Calculated properties

With r²SCAN+D3(BJ), we obtain for CSe2 (space group P42/mnm) (at 0.5 GPa) a cell volume per atom of 28 Å3/atom.

With MACE-MPA-0 (machine-learned potential), we obtain for weberite-type Gd3NbO7 (space group C222_1, #20) a cell volume per atom of 14 Å3/atom.

Calculations on GdSc2ZnN (space group P4/mmm, #123) (under 7.5 GPa pressure) with HSE06 yield a cell volume per atom of 18 Å3/atom.

Calculations on VMoCo8 (space group P4/m, #83) with r²SCAN+rVV10 (remark: doubtful) yield a cell volume per atom of 11 Å3/atom.

Calculations on CaSn2 (space group R-3m) with r2SCAN yield a cell volume per atom of 32 Å3/atom.

With r2SCAN, we obtain for α-ditantalum carbide (space group P-3m1, #164) a cell volume per atom of 14 Å3/atom. Experiment gives it a volume of 13.77 Å³/atom (293 K, diffraction).

Calculations on MoCrPt6 (space group P4/mmm, #123) ((100) biaxial strain, ε = +3%) with MACE-MPA-0 (machine-learned potential) yield a cell volume per atom of 16 Å3/atom.

Calculations on Cu4ZnCdSi2S4Se4 (space group P1) (+1% uniaxial strain along [010]) with r2SCAN yield a cell volume per atom of 20 Å3/atom.

With SOGGA11, we obtain for Mn2Ni3Au3 (space group Pmmm, #47) a cell volume per atom of 15 Å3/atom.

With PBEsol, we obtain for LiAs3O8 (space group C2/m, #12) a cell volume per atom of 12 Å3/atom.

Calculations on C26H10F4S4 (space group P2_1/c, #14) (under 1 GPa pressure) with HSE06+D3(BJ) yield a cell volume per atom of 11 Å3/atom. Experimentally, C26H10F4S4 (P21/c) at ambient pressure has a volume of 11.46 Å³/atom (113 K, diffraction).

With r2SCAN, we obtain for MgV2S4 (space group Imm2) (at 4 GPa) a cell volume per atom of 16 Å3/atom.

With PBEsol, we obtain for ZnCd4S4Se (space group P1) (-1.5% uniaxial strain along [010]) a cell volume per atom of 24 Å3/atom.

Calculations on titanium(II) selenide (space group Pnma, #62) ((001) biaxial strain, ε = -1.2%) with GAM yield a cell volume per atom of 18 Å3/atom. In the lab, unstrained TiSe (Pnma) shows a volume of 17.56 Å³/atom (diffraction).

With r²SCAN+rVV10, we obtain for Ti4IrNi3 (space group R-3m, #166) ((0001) biaxial strain, ε = +1.6%) a cell volume per atom of 14 Å3/atom.

With HSE06, we obtain for InBiSb2O8 (space group I-4) a cell volume per atom of 13 Å3/atom.

Calculations on Sr2Ca2Sb2S (space group I4/mmm) with PET-OMAD-S (machine-learned potential) yield a cell volume per atom of 32 Å3/atom.

With PBEsol, we obtain for Fe7InN2 (space group P4/mmm, #123) a cell volume per atom of 11 Å3/atom.

Calculations on HgCd3STe3 (space group R3m, #160) with MACE-MPA-0 (machine-learned potential) yield a cell volume per atom of 34 Å3/atom.

With MACE-MPA-0 (machine-learned potential), we obtain for CoPtPd2Si4 (space group Pm) a cell volume per atom of 14 Å3/atom.

With PET-OMat-S (machine-learned potential), we obtain for NaAg2AlF6 (space group Fm-3m, #225) a cell volume per atom of 13 Å3/atom.

With PBEsol, we obtain for wurtzite aluminum monophosphide (space group P6_3mc, #186) ((0001) biaxial strain, ε = -1.5%) a cell volume per atom of 20 Å3/atom.

With rev-vdW-DF2, we obtain for germanium(II) selenide (space group I4/mmm, #139) a cell volume per atom of 22 Å3/atom. Measurements on GeSe (Pnma) find a volume of 22.57 Å³/atom (diffraction).

Calculations on Pt2Ni3Pb4 (space group P3m1, #156) with r²SCAN-L yield a cell volume per atom of 20 Å3/atom.

With rev-vdW-DF2, we obtain for Freon 12 (space group Fdd2, #43) (under 3 GPa pressure) a cell volume per atom of 16 Å3/atom.

Calculations on MnCu2Ga (space group P4/mmm, #123) with PBEsol yield a cell volume per atom of 12 Å3/atom.

Calculations on rock-salt InAs (space group Fm-3m) with GFN1-xTB (tight binding) yield a cell volume per atom of 20 Å3/atom. Experimentally, InAs (F-43m) has a volume of 27.79 Å³/atom (diffraction).

Calculations on Ni3Pb4 (space group R-3m, #166) with PBEsol yield a cell volume per atom of 20 Å3/atom.

With r2SCAN, we obtain for Ni7CuN2 (space group P4/mmm, #123) a cell volume per atom of 10 Å3/atom.

Calculations on MgBe3SeTe3 (space group Amm2, #38) with MACE-MPA-0 (machine-learned potential) yield a cell volume per atom of 24 Å3/atom.

With PBEsol, we obtain for Sc3Au2Zn2In2 (space group Cm) a cell volume per atom of 19 Å3/atom.

With PBEsol, we obtain for TlBi2 (space group P6/mmm, #191) a cell volume per atom of 31 Å3/atom.